At the GGA-PBEsol level, Fe2NiPd (space group P3m1) (external pressure of 10 GPa) (remark: doubtful: a reported test of magnetic order or of stability may not show what is said of it) shows a magnetic moment per atom of 1.53 Bohr magnetons per atom. At the r²SCAN level, FeNi (space group Pm-3m) shows a magnetic moment per atom of 1.92 Bohr magnetons per atom. When Fe0.5Ni0.5 (alloy, Fm-3m) is measured, the saturation moment per atom is 1.69 μB (experimental value quoted from Swartzendruber et al.). At the LDA level, AsBr2Cr2I (space group Pmm2) (cell parameters taken from Cr2PBr2I) shows a magnetic moment per atom of 1.00 Bohr magnetons per atom. According to WC, Al2EuSi2 (space group P-3m1) (+1.5% [0001] uniaxial strain) has a magnetic moment per atom of 1.37 Bohr magnetons per atom. When unstrained Al2EuSi2 (P-3m1) is measured, the saturation moment per atom is 1.4 μB (single crystal, in a saturating field, 2 K, SQUID magnetisation).